According to DFT (PBEsol), HfTiO4 (I-4m2) (+2.4% biaxial strain in the (001) plane, other dimensions held) has a computed band gap of 2.12 eV. When HfTiO4 (orthorhombic, Pbcn) is measured, the optical gap is 3.42 eV (film, annealed, indirect allowed transition, XPS Hf:Ti 0.38:0.62, optical absorption).
According to GW (G0W0@PBE), Ge1 O8 Si2 Sn1 (C2/m, No. 12) has a computed minimum direct band gap of 4.773 eV.
According to mBJ, YGa2AlN4 (Pm) has a computed minimum direct band gap of 3.003 eV.
At the DFT (PBEsol) level, K2 Nb1 O6 Ta1 (Fm-3m, No. 225) shows a theoretical density of 5.864 g/cc, an average nearest-neighbour interatomic distance of 2.158 Å, a lattice constant a of 7.976 Å and a K-site bond length averaged over the 12 nearest neighbours of 2.820 Å.
According to PBE+D3, ordered In0.4Ga0.6N (C2, No. 5) has a computed minimum direct band gap of 0.618 eV. In experiments on In0.4Ga0.6N (alloy, P63mc), the band gap is 2.05 eV (film, optical transmission).
At the DFT (PBEsol) level, t-hafnium(IV) oxide (under biaxial strain of +0.5% in the (001) plane) shows a total (electronic + ionic) dielectric constant of 79.4. Experiment gives HfO2 (phase not stated) a static permittivity of 25 (gate dielectric).
At the rigid-ion Morse (force field) level, Ge1 O6 Si2 (C2, No. 5) (+3% [100] uniaxial strain) shows a strain-induced change in total energy of 2.260 meV atom⁻¹ and an applied uniaxial stress (σ > 0 for tension) of 1.849 GPa.
At the optB86b-vdW level, Co2 Fe1 Pd1 (P2/m, No. 10) shows a net magnetization of 1.60 μ_B/atom.
According to rev-vdW-DF2, Ti4Se3Te5 (P3m1) has a DOS near EF (about ±0.4 eV) of 0.607 states/eV per atom.
At the PBE+D3 level, In1 Sb1 Te3 (R3m, No. 160) (remark: doubtful) shows a DOS near EF (about ±0.2 eV) of 0.169 states/eV per atom.
According to DFT-LDA, O6 Pb2 Sn1 Zr1 (R3m, No. 160) (+1.6% biaxial strain in (0001), no Poisson relaxation) has an electron effective mass m* of 0.36 mₑ.
At the DFT-LDA level, Mn1 Zn3 (Pm-3m, No. 221) (remark: not the ground state) shows a DOS near EF (about ±0.2 eV) of 0.495 states/eV per atom, a mean carrier speed at the Fermi energy of 3.956 10⁵ m/s, a spin polarization near EF of 13.87 % and a maximum spin magnetic moment on a single atom of 1.886 Bohr magnetons. In the lab, Mn1 Zn3 (α) shows an ordered moment of 2.5 μB (for Mn, neutron diffraction).
According to r2SCAN meta-GGA, ordered Ge0.25Si0.75O2 (P312, No. 149) has a formation energy from the elements of -2.71 eV/atom.
At the HSE06@PBE level, MgCdS2 (R3m) (-1% biaxial strain in the (0001) plane) shows a computed band gap of 2.90 eV.
According to DFT (PBEsol), ordered In0.5Ga0.5P (Pmn21, No. 31) (+4.5% shear, axes [001] and [100]) has an average nearest-neighbour interatomic distance of 2.394 Å, a d_min(Ga–first shell) of 2.345 Å and a maximum distance from Ga to its first-shell neighbors of 2.414 Å.
At the r2SCAN meta-GGA level, Cd3 Lu1 (Fm-3m, No. 225) (at 3 gigapascals) shows a lattice constant a of 6.969 Å, a theoretical density of 10.05 g/cc, an average nearest-neighbour interatomic distance of 3.018 Å and a Lu-site bond length averaged over the 8 nearest neighbours of 3.018 Å.
At the DFT (PBE) level, Ga3P2As (P3m1) shows a computed minimum direct band gap of 0.943 eV.
According to GFN1-xTB (tight binding), C6 Nb1 Si5 (P3m1, No. 156) has a V/N of 11.7 Å³/atom.
According to DFT (PBEsol), Fe4 La1 Sb12 (Im-3, No. 204) has a net magnetization of 0.05 μ_B/atom.
According to r2SCAN meta-GGA, Ba2 Fe3 Na1 O6 (Fmmm, No. 69) has a maximum spin magnetic moment on a single atom of 3.540 Bohr magnetons.
According to PW91+SOC, C1 Mg2 Na2 Te1 (Pmm2, No. 25) (remark: doubtful) has a DOS near EF (about ±0.2 eV) of 0.050 states/eV per atom.
According to DFT (PBEsol), Na6CdCl8 (Fm-3m) has a lattice constant a of 11.20 Å, a theoretical density of 2.523 g/cc and an average nearest-neighbour interatomic distance of 2.720 Å.
At the rev-vdW-DF2 level, GeTe (P63mc) shows a V/N of 34.2 Å³/atom. Experimentally, GeTe (Fm-3m) has a volume of 27.16 Å³/atom (diffraction).
At the DFT (PBEsol) level, ordered Si1.5Ge0.5C (I-4m2, No. 119) shows a DOS near EF (about ±0.2 eV) of 0.196 states/eV per atom.